Computed values

At the r2SCAN with half a core hole level, an O atom (neighbours Zn at 1.96 Å (which has 4 O), Zn at 1.99 Å (4 O), In at 2.15 Å (6 O), In at 2.16 Å (6 O)) in a-InGaZnO (In:Ga:Zn = 2:1:1) (defect-free, quenched sample 4, rearranged to a lower form, 1 eV broadening, energy scale calibrated to ZnO's measured peak) (remark: not checked against measurements; a learned potential made the glass) shows a peak cross-section of the O K-edge absorption (1st of 5 peaks) of 0.86 Mb, a peak cross-section of the O K-edge absorption (2nd of 5 peaks) of 0.97 Mb, a peak cross-section of the O K-edge absorption (3rd of 5 peaks) of 0.86 Mb, a peak cross-section of the O K-edge absorption (4th of 5 peaks) of 1.13 Mb and a peak cross-section of the O K-edge absorption (5th of 5 peaks) of 0.39 Mb.

According to r2SCAN+rVV10, neopentane adsorbed on hydroxylated α-Al2O3(0001), with 15.3 bridging OH per nm² (coverage 0.73 per nm², intact) has a deformation energy of the surface of 0.01 eV, a deformation energy of the adsorbate of 0.01 eV, an interaction energy of the deformed adsorbate and surface of -0.40 eV and a nonlocal dispersion term of the adsorption energy of -0.26 eV.

According to PBEsol ΔSCF on r2SCAN+rVV10 geometries, a C atom (bonded to H and 2 C) of intact adsorbed acetylacetone (enol) on ZrO2(-111) (monoclinic, hydroxylated, bridging OH at 4.5 nm⁻²) (coverage 0.75 per nm²) (remark: not checked against measurements; at best metastable, as a reacted form is lower; a bond of the surface opens) has a core-level C 1s binding-energy shift (relative to C bonded to H and 2 C in gaseous Hacac) of -0.95 eV.

At the r2SCAN+rVV10 level, an Sc_Al + O_N complex at the (21-30)-plane 180° domain wall in wurtzite AlN (an IDB* with a kink every 2½ cells, whose step moves those kinks, charge +1, defect at (0.333, 0.667, 0) and (0.333, 0.667, 0.5) of the non-polar parent's cell, one defect per 82 Å² of wall) shows a shortest bond of Sc (at its best place at the wall) of 2.00 Å, a Bader charge of Sc (at its best place at the wall) of 1.91 e, a shortest bond of O (at its best place at the wall) of 1.90 Å, a Bader charge of O (at its best place at the wall) of -1.74 e, a shortest bond of Sc (in its preferred domain) of 2.01 Å and a Bader charge of Sc (in its preferred domain) of 1.90 e.

At the PBE0-D3(BJ)//ωB97X-D3(BJ) level, gaseous BF(NH2)2 (name: diaminofluoroborane) (remark: not checked against measurements) shows an adiabatic ionization energy of 9.42 eV.

According to r2SCAN+rVV10, a free-standing (100) film of 6 cation layers cut from polar orthorhombic (Pca21) ZrO2 (polar axis c, 1×2 cell, bare, doped with 2 Al for Zr and 1 O vacancy per 51 Å² cell, dopants in the outermost cation layer) (remark: this method missed its lab check; includes the doped film's leaving its phase with the dopants in the middle) has a segregation energy from the film's middle (negative if favorable) of -0.675 eV per Al.

According to ωB97M-V//r2SCAN+rVV10, the reaction [C4H9O3P]H* + HfCl4 → [C4H9O3P]HfCl3* + HCl at a full inhibitor layer of butylphosphonic acid (bound by BuPO3H2 + OH* → PC4H10O3* + H2O; 3.4 per nm²) on a-SiO2 with a surface OH coverage of 4.1 per nm² (1.45 nm² cell) (remark: not checked against measurements; a chelated product may be lower; one patch of a glass that a learned potential made; the slab has a lower form) has a reaction energy (from the separated reactants to the adsorbed products) of -1.50 eV.

According to r2SCAN+rVV10, single Ag atom on freestanding pristine monolayer 1T-HfSe2 (remark: not checked against measurements; may not be converged) has a barrier to pass through the sheet from where it lands of 2.53 eV.

According to DFT-r2SCAN, Y2Al (Pnma, No. 62) (axes b < a < c) has a lattice constant a of 6.625 Å, a lattice constant b of 5.107 Å and a lattice constant c of 9.488 Å. As measured, it has a = 6.642, b = 5.084, c = 9.469 Å (on the paper's own axes).

At the DFT-r2SCAN level, a Zn atom (bonded to 4 O; 3.54 Å from the defect) at an O vacancy (charge 0; the missing O was bonded to 2 Ga and 1 Zn; nearest metals Ga at 1.6 Å, Ga at 1.7 Å, Zn at 2.6 Å, Ga at 3.3 Å and Zn at 3.5 Å) in amorphous InGaZnO4 of low density (5.24 g/cm³) (remark: not checked against measurements; a learned potential made the glass; with the core hole its sign may differ) shows an initial-state Zn 1s binding-energy shift (relative to its element's mean in the defect-free film) of 0.22 eV and an initial-state Zn 1s binding-energy shift (relative to the same atom without the defect) of 0.02 eV.

According to DFT-PBEsol, oxygen at the Σ5 (310)[001] symmetric tilt grain boundary in bcc molybdenum (one solute atom per 0.78 nm²) (remark: only its sign in r2SCAN was checked against measurements) has a Rice-Wang change in the work of separation per solute atom (negative if embrittling) (solute at its most stable site on either fracture surface) of -2.08 eV.

According to RPBE//rev-vdW-DF2, N(CH3)3(ads) → CH3N(CH2)CH3(ads) + H(ads) on the Pt(111) surface (remark: not checked against measurements) has a reaction energy (each species adsorbed separately) of 0.00 eV.

According to PBEsol + defect scattering theory, off-center S on the Al site in CuAl2 (I4/mcm, No. 140) (remark: not checked against measurements) has a residual resistivity in the dilute limit (averaged over directions) of 10.5 μΩ cm per at.%.

At the DFT-HSE06 level, an O vacancy with added F near the interface of SiO2 on the polar faces of 4H-SiC (0.9 Å into the amorphous SiO2 from interface 1, the Si face, (0001), of 4H-SiC against SiO2) (remark: one site in one model; not checked against measurements) shows a binding energy (positive if bound) relative to interstitial F 3.2 Å into the amorphous SiO2 (Fermi level at the VBM of 4H-SiC) of 5.43 eV and a binding energy (positive if bound) relative to interstitial F 3.2 Å into the amorphous SiO2 (Fermi level at mid-gap of 4H-SiC) of 3.16 eV.

At the a mean-field microkinetic model on r2SCAN+rVV10//rev-vdW-DF2 (worse than guessing on published processes) level, thermal ALD of Ni2Si on Ni-terminated δ-Ni2Si(100) (axes b < a < c) from Ni(iPr-dad)2, then SiH2I2 (doses: 10 Pa for 2 s then 100 Pa for 10 s, with 5 s purges, iPr-dad: 1,4-diisopropyl-1,4-diazabutadiene) (remark: this model missed its lab check; growth from the precursor alone may be false; the model has no sink for the precursor's carbon, so any that stays limits growth; some by-products' volatility is assumed; saturation is unsure, as dense layers rebuild the surface; no growth of Ni2Si, with solid C favoured; that may be false, as this functional puts deposition too far uphill) shows a net Ni growth per cycle (200 °C) of 0.011 atoms/nm² and a net Si growth per cycle (200 °C) of 0.021 atoms/nm².

At the RPBE level, the jump of one host Hf atom into a neighboring Hf vacancy in HfAl (Cmcm) (4.27 Å jump with fractional vector 0, 0, 1) (remark: not checked against measurements; another atom leaves its site on the way) shows an energy barrier of 4.49 eV.